DFT results

At the GFN1-xTB (tight binding) level, AlB5N6 in P-62m, no. 189 (-4.5% axial strain in the [1-100] direction) (remark: doubtful) shows a hole mass (harmonic mean over directions) of 1.034 m_e.

At the GGA-PBEsol level, ordered ScIn0.5Ga0.5O3 in P-3m1, no. 164 (-0.8% (0001) biaxial strain) shows a mean electron mass of 0.29 m_e.

At the MACE-MPA-0 (machine-learned potential) level, SrNi2ZrO6 in P4/mmm (at 12 GPa) shows a volume of 10.3 Å³/atom.

According to PBE+D3(BJ), ordered SnS1.25Se0.75 in P3m1, no. 156 has a computed smallest direct gap of 0.749 eV. When SnS1.25Se0.75 (alloy, P-3m1) is measured, the optical gap is 1.71 eV (300 K, piezoreflectance).

At the WC level, ordered ZrSn0.5Ge0.5O4 in Cmm2, no. 35 shows an energy of formation of -2.59 eV/atom.

At the MACE-MPA-0 (machine-learned potential) level, AlGaCaTe4 in I222, no. 23 shows a lowest optical phonon at the zone centre (negative if imaginary) of 42.56 cm⁻¹.

At the GGA-PBE level, hexagonal-diamond Ge in P63/mmc (remark: without LO-TO splitting) shows a top optical phonon of 273 cm-1. In experiments on it, the highest zone-centre phonon is 299 cm⁻¹ (4-layer polytype, powder, Raman).

At the LDA level, PbSnSi6 in R3m, no. 160 shows a volume of 23.1 Å³/atom.

According to GFN1-xTB (tight binding), ordered Sn0.125Ge0.125Si0.75 in P-42m, no. 111 (under 3 GPa) has a computed band gap of 0.00 eV.

According to GGA-PBEsol, HfZrGe2O8 in P2 (+1% biaxial strain in the (100) plane, other dimensions held) has an energy relative to the unstrained cell of 2.926 meV/atom and a mean in-plane stress, positive in tension of 3.768 GPa.

According to HSE, SnHfS4 in I2_12_12_1, no. 24 has a computed band gap of 1.41 eV.

According to PET-OMAD-S (machine-learned potential), ordered In0.5Ga0.25Al0.25As in I-4, no. 82 has an energy of formation of -0.28 eV/atom.

At the LDA level, SnBr2 in P-3m1 shows a volume of 31.5 Å³/atom.

According to Stillinger-Weber (force field), Cd2HgTe3 in P3m1 has a volume of 33.9 Å³/atom.

At the GGA-PBEsol level, Ni3Co2Si10 in Immm, no. 71 (uniaxially strained by +2.4% along [010], zero transverse strain) shows a density of states within about 0.4 eV of the Fermi level of 0.184 states/eV per atom and a uniaxial stress, positive in tension of 5.566 GPa.

According to GGA-PBE, PbGe in F-43m, no. 216 (remark: without LO-TO splitting) has a top optical phonon of 167 cm-1.

At the GGA-PBEsol level, SiO2 in C2/m shows a volume of 9.1 Å³/atom. Experiment gives SiO2 (P3221) a volume of 12.56 Å³/atom (298 K, diffraction).

At the PBE0@PBE level, SnSSe in P2/m shows a computed band gap of 2.01 eV. Experimentally, SnSSe (alloy, P-3m1) has a band gap of 1.59 eV (nanostructure, diffuse reflectance).

At the Stillinger-Weber (force field) level, ZnHgSeTe in Pmm2 (+0.5% biaxial strain in the (100) plane) shows an energy relative to the unstrained cell of 0.321 meV/atom and a mean in-plane stress, positive in tension of 0.373 GPa.

At the PET-OMat-S+D3(BJ) (machine-learned potential) level, a freestanding sheet of ScSbSe2Te (biaxially strained in plane by +2%) shows a lowest optical phonon at the zone centre (negative if imaginary) of 50.11 cm⁻¹.

According to HSE06@PBE, ZrCaO2I2 in P4mm, no. 99 (under 1 GPa) has a computed band gap of 2.12 eV.

At the GGA-PBEsol level, SnGeSiO6 in P2 (remark: doubtful) shows a hole mass (harmonic mean over directions) of 2.568 m_e.

At the GGA-PBEsol level, γ-CuCl shows an energy of formation of -0.38 eV/atom. In the lab, it shows a formation enthalpy of -32.5 kcal/mol, or -0.705 eV/atom (298 K).

At the WC level, Cu2NiCo2 in P3m1, no. 156 (remark: doubtful) shows a net moment of 0.22 μB/atom.